formula; symmetry; case; experimental value; theory; remark; ω_max(Γ) [cm^-1]
PtSe2; -; two-dimensional structure; -; DFT-r2SCAN; without LO-TO splitting; 232
ordered In0.5Ga0.5N; P-4m2; (001) biaxial strain, ε = +0.5%; -; r²SCAN+D4; without LO-TO splitting; 631
CuLi4F5; R-3m; -; -; PET-MAD-S 1.6 (machine-learned potential); without LO-TO splitting; 616
GaBNAs; P-6m2; -; -; PBE+D3(BJ); without LO-TO splitting; 908
cubic perovskite SnSrO3; -; -; -; rSCAN; without LO-TO splitting; 714
Ti2SnBaO6; Amm2; -; -; DFT-PBEsol; without LO-TO splitting; 679
IrLaSi3; I4mm; (001) biaxial strain, ε = -2%; -; PET-OMat-S (machine-learned potential); without LO-TO splitting; 386
CdSnP2; I-42d; on the lattice of ZnSnP2; -; DFT-PBEsol; without LO-TO splitting; 394
Ni5Pt; P2/m; -; -; MACE-MPA-0 (machine-learned potential); without LO-TO splitting; 268
Au3InSe2; Pmmm; -; -; DFT (LDA); without LO-TO splitting; 227
GeTiO4; Cmmm; at the lattice parameters of GeSiO4; -; DFT-PBE; without LO-TO splitting; 959
Sn2ScKO6; Amm2; -; -; MACE-MPA-0 (machine-learned potential); without LO-TO splitting; 733
PbMg2SeTe2; Cm; -; -; DFT-r2SCAN; without LO-TO splitting; 284
NbZrO4; P-4m2; -; -; MACE-MPA-0 (machine-learned potential); without LO-TO splitting; 566
tetragonal ZrO2; -; -; highest zone-centre phonon 648 cm⁻¹ (tetragonal, powder, Raman spectroscopy); PET-OMat-S (machine-learned potential); without LO-TO splitting; 621
Bi3SbSeTe5; Cm; -; -; GFN1-xTB (tight binding); without LO-TO splitting; 194
hexagonal InN; -; -; InN (F-43m): highest zone-centre phonon 457 cm⁻¹ (film, Raman scattering); GFN1-xTB (tight binding); without LO-TO splitting; 432
GaNbO4; P21/c; -; -; SevenNet-l3i5 (machine-learned potential); without LO-TO splitting; 711
Hg2RbAsSe; I-4m2; -; -; PET-OMAD-S+D3(BJ) (machine-learned potential); without LO-TO splitting; 201
ordered GaTe0.5Se0.5; P-3m1; (0001) biaxial strain, ε = +2.4%; -; PBE+D3(BJ); without LO-TO splitting; 284
HgTe; F-43m; -0.8% uniaxial strain along [110]; HgTe (zinc blende, F-43m): highest zone-centre phonon 116 cm⁻¹ (film, 1.5 K, resonant Raman scattering); DFT (LDA); without LO-TO splitting; 120
ordered InP0.75As0.25; R-3m; -; -; GFN1-xTB (tight binding); without LO-TO splitting; 285
ZnPbSSe; R3m; -; -; DFT-PBE; without LO-TO splitting; 298
LiBaF3; Pm-3m; -; -; DFT-PBE; without LO-TO splitting; 348